First-principles data

Task: estimate the diffusion Monte Carlo result for monoclinic TeCl$_{4}$ in C2/c (geometry from r2SCAN plus rVV10 nonlocal correlation).
Answer: E$_{coh}$ 2.16 eV per atom
When TeCl4 (C2/c) is measured, the cohesive energy is 2.11 eV per atom (heats of formation).

Task: estimate the AM05 result for EuZn2P2 in P-3m1.
Answer: lattice parameter along the a axis 4.020 Å and c-axis length 6.719 Å
Experiment gives EuZn2P2 (P-3m1) a = 4.086, c = 7.006 Å (single crystal, 293 K, single-crystal XRD).

Task: estimate the BLYP result for cubic Ba$_{6}$Ge$_{25}$ in P4$_{1}$32.
Answer: lattice parameter along the a axis 15.243 Å
Experimentally, it has a = 14.563 Å (298 K, XRD).

Q: What does vdW-DF2 give for rhombohedral Cr$_{2}$(SO$_{4}$)$_{3}$ in R$\bar{3}$?
A: The lattice parameter along the a axis is 8.279 Å and the c-axis length is 22.458 Å.
Measurements on it find a = 8.124, c = 21.944 Å (diffraction).

Q: What does HSE06 give for tetragonal Ba$_{3}$InS$_{4}$Cl in I4/mcm (geometry from r2SCAN plus rVV10 nonlocal correlation)?
A: The calculated E$_{gap}$ is 3.86 eV.

Q: What does revPBE give for bunsenite (NiO)?
A: The ΔH$_{f}$ is -0.52 eV per atom.
In experiments on it, the formation enthalpy is -58.4 kcal/mol (NaCl type, 298 K).

Task: estimate the RPBE result for tetragonal TlGaTe$_{2}$ in I4/mcm.
Answer: ΔH$_{f}$ -0.39 eV per atom

Task: estimate the LAK result for trigonal Mn$_{2}$ZnAs$_{2}$ in P$\bar{3}$m1.
Answer: mean atomic volume 23.4 Å3/atom
As measured, it has a volume of 19.13 Å³/atom (diffraction).